HSEsol run on orthorhombic ordered PbS0.5Se0.5(100) slab in Pmn21, orthorhombic, 6.4 Å thick finished: computed smallest valence-to-conduction band gap at the same k-point = 1.439 eV; vs measured: bulk PbS0.5Se0.5 (alloy, Fm-3m): band gap 0.33 eV (300 K)
DFT (PBE) run on Cs4HgCdTe2 in R-3m, neutral Hg-on-Cd antisite, under -2% of biaxial strain in the (0001) plane ({111} on the underlying cubic axes), 32-atom cell, from the pure elements finished: defect formation energy = -0.58 eV
vdW-DF-C09 run on In5GaTe3Se3 in Cm, sheet, 1 layer finished: valence band maximum below the vacuum level = 5.55 eV
r2SCAN meta-GGA run on L11 CuNi(11-20) slab, 8.7 Å thick finished: density of states within about 0.2 eV of the Fermi energy = 1.038 states/eV per atom
SevenNet-0 (machine-learned potential) run on MgZnO2 in P3m1, neutral O vacancy (next to 1 Mg and 3 Zn), 36-atom cell, from the pure elements finished: defect formation energy = 4.94 eV
DFT-LDA run on tetragonal BaMn2Sb2(101) slab in I4/mmm, tetragonal, 8.4 Å thick (remark: not the ground state) finished: density of states within about 0.2 eV of the Fermi energy = 0.775 states/eV per atom, spin polarisation in the vicinity of the Fermi level = 1.77 %, maximum local spin moment = 2.489 μ_B
DFT (PBEsol) run on rock salt TiN(001) slab in Fm-3m, cubic, 16.8 Å thick finished: specific surface energy = 1.43 J m-2
DFT (PBE) run on orthorhombic ordered Hf0.25Zr0.75O2 in Amm2, orthorhombic, neutral missing O atom (v_O) (site 1 of 6), 24 atoms per supercell, pure elements as reference (remark: doubtful: it includes the strain energy of another functional's geometry) finished: defect formation energy = 5.83 eV